First-principles data

## NbCr3C4 [Pm-3m]
DFT-r2SCAN results
remark: doubtful: the cell and its end members may not have kept one structure
energy of mixing from NbC and CrC in the Fm-3m structure: 60.00 meV/atom

## TiAl3-type Pd$_{3}$In, at p = 2.5 GPa
DFT-r2SCAN results
lattice constant a: 4.102 Å
lattice constant c: 7.490 Å
density: 11.44 g/cm³
mean distance to the nearest neighbour: 2.777 Å
shortest distance from Pd to its first shell of neighbours: 2.777 Å
longest distance from Pd to its first shell of neighbours: 2.900 Å
experiment: Pd3In (I4/mmm) at ambient pressure: a = 4.1, c = 7.476 Å

## CaAgCu$_{4}$ [F$\bar{4}$3m, cubic]
vdW-DF3-opt2 results
theoretical band gap: 0.00 eV

## Cd3Zn2Te5 [I-4m2]
DFT-PBEsol results
electron effective mass: 0.07 electron masses

## Sc$_{2}$HfO [P6$_{3}$/mmc, hexagonal]
SevenNet-0 (machine-learned potential) results
remark: doubtful: it relaxed to a cell whose proportions differ from the given one's by over 8%
formation energy: -1.53 eV per atom

## MoTaSe$_{4}$ [P$\bar{6}$m2, hexagonal]
SevenNet-l3i5 (machine-learned potential) results
remark: doubtful: it includes the strain energy of another functional's geometry
formation energy: -0.73 eV per atom

## beta-molybdenum digermanide [I4/mmm, tetragonal], ε_[100] = -3.6%, uniaxial
DFT-r2SCAN results
density of states within about 0.2 eV of the Fermi level: 0.218 states/eV per atom
mean Fermi velocity: 4.097 10⁵ m/s
energy relative to the unstrained cell: 19.05 meV/atom
uniaxial stress, positive in tension: -11.23 GPa

## ordered Mg$_{2}$Ge$_{0.5}$Sn$_{0.5}$ [R$\bar{3}$m, rhombohedral]
SOGGA11-X results
theoretical band gap: 1.62 eV

## HfMoB$_{4}$ [P6/mmm, hexagonal]
PBEsol+DMFT results
largest lasting moment of a d shell in the paramagnet: 0.141 μB
largest instantaneous moment of a d shell: 1.743 μB
mass enhancement of the quasiparticles: 1.082

## YSi2NbO8 [I-4m2]
revTPSS results
theoretical band gap: 2.78 eV

## MgPbSe$_{2}$ [P$\bar{3}$m1, trigonal]
PET-OMAD-S (machine-learned potential) results
lowest optical phonon at the zone centre (negative if imaginary): 62.85 cm⁻¹

## B8 beryllium selenide
HSE06+D3(BJ) results
theoretical smallest direct gap: 3.330 eV
experiment: BeSe (zincblende, F-43m): smallest direct gap 5.5 eV (direct gap at zone centre)